PBEsol predicts that C15 HfV2 in Fd-3m, No. 227 (-1% biaxial strain in the (001) plane) has a theoretical VBM–CBM gap of 0.00 eV. Experiment gives unstrained HfV2 (C15 Laves (MgCu2 type), Fd-3m) a band gap of 0 eV (a metal, no gap).

HSE06 gives cubic caesium tin bromide in Pm-3m, No. 221 (+1.6% biaxial strain in the (001) plane) a theoretical VBM–CBM gap of 1.18 eV.

HSE06@PBE gives As2S3 in P-1 (-1.5% uniaxial strain along [100]) a theoretical VBM–CBM gap of 2.44 eV. In experiments on unstrained As2S3 (phase not stated), the band gap is 2.6 eV.

PBE predicts that TiSiC2 in P63mc, No. 186 (-1.6% biaxial strain in the (11-20) plane) has a theoretical VBM–CBM gap of 1.18 eV.

PBE0 predicts that BaSnGe2O7 in Imma has a theoretical VBM–CBM gap of 3.24 eV.

r2SCAN gives orthorhombic LaBCO (+1.5% biaxial strain in the (001) plane) a theoretical VBM–CBM gap of 0.00 eV.

HSE06@PBE predicts that lithium metagermanate in Cmc21, No. 36 (-2.4% biaxial strain in the (001) plane, other dimensions held) has a theoretical VBM–CBM gap of 5.71 eV. When unstrained Li2GeO3 (Cmc21) is measured, the optical gap is 6.0 eV.

r2SCAN predicts that a 2D form of platinum(IV) selenide (+0.5% uniaxial strain in its plane, at right angles to a shortest lattice vector) has a theoretical VBM–CBM gap of 1.56 eV.